Computed values

DFT (r2SCAN) run on orthorhombic Sr₂Au₃Ag₄ (Fmmm) finished: cell length a = 5.558 angstrom, b-axis lattice constant = 9.718 angstrom, cell parameter along the c axis = 14.47 angstrom, density ρ = 10.18 g cm⁻³, average nearest-neighbor distance ⟨dNN⟩ = 2.881 angstrom, min. Sr–1NN distance = 3.271 angstrom
DFT (r2SCAN) run on FeTi2Si2 (P4/mbm) finished: calculated energy gap = 0.00 eV
PET-OMAD-S (machine-learned potential) run on monoclinic InGa₅P₂As₄ (Pm), +2.4% biaxial strain in the (001) plane finished: V/N = 23.5 Å^3/atom
HISS+SOC run on triclinic C₁₀H₁₂Sb₂O₄ (P-1) finished: electron effective mass = 1.54 m_e
SevenNet-0 (machine-learned potential) run on tetragonal Zn₂TiSe₄ (I-42m) finished: elastic modulus C44 = 17.48 GPa, Poisson's ratio (Hill) = 0.277, longitudinal acoustic velocity (polycrystalline average) = 3.035 km s⁻¹, polycrystalline transverse sound velocity = 1.686 km s⁻¹, Debye temperature ΘD from the average sound velocity = 189.5 K
r2SCAN+D3(BJ) run on trigonal antimony selenobromide (SbSeBr) (P3m1) finished: density ρ = 5.209 g cm⁻³, average nearest-neighbor distance ⟨dNN⟩ = 2.852 angstrom, cell length a = 4.016 angstrom, cell parameter along the c axis = 6.404 angstrom, mean bond length between the Sb site and its 6 nearest neighbours = 2.891 angstrom; vs experimental value: SbSeBr (Pnma): density = 5.57 g/cm³ (298 K, X-ray)
DFT (r2SCAN) run on silver (Ag), -1.5% biaxial strain in the (110) plane finished: V/N = 17.0 Å^3/atom; vs experimental value: unstrained Ag (Fm-3m): volume = 17.06 Å³/atom (diffraction)
DFT (r2SCAN) run on monoclinic CsIBr₆ (C2/m) finished: density ρ = 3.730 g cm⁻³, average nearest-neighbor distance ⟨dNN⟩ = 2.656 angstrom, cell length a = 9.058 angstrom, b-axis lattice constant = 11.66 angstrom, cell parameter along the c axis = 6.512 angstrom, interaxial angle β in the conventional cell = 107.0 °
r2SCAN+SOC run on tetragonal SrLaRu₂Si₂ (P4mm) finished: density of states within about 0.2 eV of the Fermi energy = 0.628 states/eV per atom
GW (G0W0 from PBE) run on Hf2SnSiO8 (Imm2) finished: calculated lowest direct bandgap = 4.264 eV
DFT (PBEsol) run on LaMgHfAs3 (P21/m) finished: density of states within about 0.4 eV of the Fermi energy = 0.157 states/eV per atom
r2SCAN+rVV10 run on monoclinic NiSi₂P₃ (Cm), Imm2 order finished: density of states within about 0.4 eV of the Fermi energy = 0.247 states/eV per atom